Calculated properties

| Crystal | Symmetry | Case | Method | Result | measured |
|---|---|---|---|---|---|
| rhombohedral HfO6Pb2Ti | R3m | - | rSCAN | direction-averaged hole mass mh (harmonic mean) 0.616 m₀ | - |
| InN | - | +0.75% (0001) biaxial strain | PET-OMAD-S (machine-learned potential) | volume 15.7 Å3/atom | unstrained InN (P63mc): volume = 15.39 Å³/atom (diffraction) |